Calculations on AgTe [C2/m] with optB86b-vdW yield a magnetic moment of 0.00 μB/atom. Calculations on Mo₆NaSe₈ [R-3] with r2SCAN meta-GGA yield a cell volume per atom of 21.4 A^3/atom. Experiment gives Mo6NaSe8 (R-3) a volume of 20.66 Å³/atom (300 K, diffraction). With r2SCAN+rVV10, we obtain for chalcopyrite MgSiAs₂ a wavenumber of the lowest optical phonon at the Γ point of 83 cm⁻¹, a highest zone-centre vibrational frequency including the LO shift of 418 cm⁻¹ and an average frequency of the IR-active modes of 314 cm⁻¹. Calculations on C36 Laves phase Ni₂Mg with r2SCAN+rVV10 yield a ρλ product of 13.4 10⁻¹⁶ Ω m², a ρ × λ (best axis) of 11.0 10⁻¹⁶ Ω m², a ρλ figure of merit along the least favorable axis of 23.9 10⁻¹⁶ Ω m² and a signed spin polarisation of the current (majority +, minority −) of 10 %. Calculations on Fe₄O₃F₅ [Cmcm] with Boltzmann equation in r2SCAN+U yield a coherence fraction κC/κL at room temperature (r2SCAN+U, BTE) of 12.49 % and a r2SCAN+U average phonon linewidth-to-frequency ratio at room temperature of 2.3 %. With r2SCAN meta-GGA, we obtain for TaPt6Zn [P4/mmm] a magnetic moment of 0.00 μB/atom. With r2SCAN meta-GGA, we obtain for HgNa₂SiTe₄ [I-42m] a ρ of 5.40 g cm⁻³, an energy relative to the most stable decomposition products of 37 meV atom⁻¹ and an atomization energy per atom of 2.57 eV per atom. With r2SCAN meta-GGA, we obtain for CuAlSeS [I212121] a lattice thermal conductivity along the a axis at room temperature from the Boltzmann transport equation with r2SCAN of 5.26 W/(m K), a lattice thermal cond. κ_latt ∥ b (T = 300 K, r2SCAN, Boltzmann eq.) of 5.03 W/(m K), a κL along c at room temperature (r2SCAN-BTE) of 5.18 W/(m K), a phonon MFP at 50% of cumulative κL at room temperature from the Boltzmann transport equation with r2SCAN of 145.2 nm, an isotope-pure κph at room temperature, averaged over directions (BTE, r2SCAN) of 5.19 W/(m K) and a four-phonon (4ph) share of scattering among the phonons responsible for heat transport at room temperature from the Peierls–Boltzmann equation in r2SCAN of 12.9 %. With r2SCAN meta-GGA, we obtain for the (0001) surface of RuTa₄ [R-3m] a surface energy σ of 2.89 J/m2. Calculations on SrZnOSe [P63mc] with r2SCAN meta-GGA yield a lattice thermal conductivity along the a axis at room temperature from the Boltzmann transport equation with r2SCAN of 5.68 W/(m K), a lattice thermal cond. κ_latt ∥ b (T = 300 K, r2SCAN, Boltzmann eq.) of 5.68 W/(m K), a κL along c at room temperature (r2SCAN-BTE) of 3.22 W/(m K), a phonon MFP at 50% of cumulative κL at room temperature from the Boltzmann transport equation with r2SCAN of 19.2 nm, an isotope-pure κph at room temperature, averaged over directions (BTE, r2SCAN) of 4.95 W/(m K) and a four-phonon (4ph) share of scattering among the phonons responsible for heat transport at room temperature from the Peierls–Boltzmann equation in r2SCAN of 11.0 %. Calculations on CdLu₂O₄ [Fd-3m] with r2SCAN0 (remark: without LO-TO splitting) yield a highest Γ-point phonon frequency of 612 cm⁻¹. Calculations on PbTi₃ [P6₃/mmc] with r2SCAN meta-GGA yield a maximum atomic magnetic moment μ_max of 1.07 μB, a Js of 0.00 T, a Fermi-level spin polarization magnitude of 0.00 % and an E(lowest non-FM order) − E(FM) of -40 meV per magnetic atom. Calculations on SnPb₃Te₄ [Pm-3m] with HSE06 hybrid DFT (remark: without spin-orbit coupling) yield a calculated bandgap energy of 0.36 eV. Calculations on SrPtAs [P213] with r2SCAN+rVV10 yield a cell volume per atom of 23.6 A^3/atom. With HSE06 hybrid DFT, we obtain for antiperovskite TlNd₃C (remark: 4f levels left out) a calculated bandgap energy of 0.00 eV. With r2SCAN, from the Fermi surface, we obtain for Zn₃Mo [Pm-3m] a directionally averaged Drude plasma energy of 4.02 eV. With HSE06 hybrid DFT, we obtain for RbHoBr4 [C2/c] (remark: 4f levels left out) a calculated lowest direct bandgap of 5.34 eV. Calculations on zircon-type NbBO₄ with G0W0@r2SCAN yield a G0W0 onset of fast impact ionisation for electrons of 8.36 eV, a calculated G0W0 quasiparticle gap used in the ionisation rate calculation of 4.43 eV, an onset of fast hole impact ionization (II) in one-shot GW of 6.1 eV and a G0W0 electron lifetime at 15 eV above the CBM of 1.90 fs. Calculations on MgCdS2 [Pmn21] with r2SCAN+rVV10 yield a shear elastic modulus of 18 GPa and an elastic modulus (E) of 50 GPa. With r2SCAN+rVV10, we obtain for the (0001) surface of ZrGeO₃ [R-3] a surface energy σ of 0.13 J/m2. Calculations on Cs₂Se₅ [P2₁2₁2₁] with r2SCAN+rVV10 yield a ΔHf of -0.75 eV per atom. With r2SCAN meta-GGA, we obtain for the (201) surface of Zr₂Hf₃Si₄ [P4₁2₁2] an E_vac − EF of 4.11 eV. Calculations on VMnCuO₄ [Cmcm] with r2SCANh yield a magnetic moment of 0.00 μB/atom. With r2SCAN meta-GGA, we obtain for Al₂Zr [Cmmm] a resistivity ρ at 300 K of 15.6 micro-ohm cm. Calculations on Cu2MgGeTe3S [Cm] with r2SCAN with independent particles and HSE06's gap, where absorption reaches 1 per μm (remark: by direct transitions alone, 0.18 eV above the indirect gap) yield a threshold energy hν for an absorption coefficient of 1 per micron of 1.22 eV. Calculations on ZnPdCa [Pnma] with r2SCAN meta-GGA yield a cell volume per atom of 19.9 A^3/atom. Calculations on the (001) surface of Ti₂Sc₂N₃ [C2/m] with r2SCAN meta-GGA yield an E_vac − EF of 3.78 eV. Calculations on the (111) surface of Lu6Mn23 [Fm-3m] with r2SCAN meta-GGA yield a surface energy σ of 1.69 J/m2. Calculations on Ti₃AlRbO₈ [Cm] with r2SCAN meta-GGA yield a shear elastic modulus of 65 GPa and an elastic modulus (E) of 171 GPa. Calculations on Al₄YCa [F-43m] with r2SCAN meta-GGA yield a square root of the Fermi-surface average of v_F² of 5.39 10⁵ m/s, an ωp,a of 4.33 eV, an intraband plasma frequency for b-axis polarisation of 4.33 eV and a plasma frequency along the c axis of 4.33 eV. Calculations on ZrYB₄ [P6/mmm] with Meep, on r2SCAN yield an extinction ratio of the wire grid at 365 nm of 29.4 dB and a transmittance of the wire-grid polariser at a wavelength of 365 nm of 65 %. With r2SCAN+rVV10, we obtain for AgMgGaTe3 [Cm] a ρ of 5.16 g cm⁻³, an energy relative to the most stable decomposition products of 30 meV atom⁻¹ and an atomization energy per atom of 3.08 eV per atom.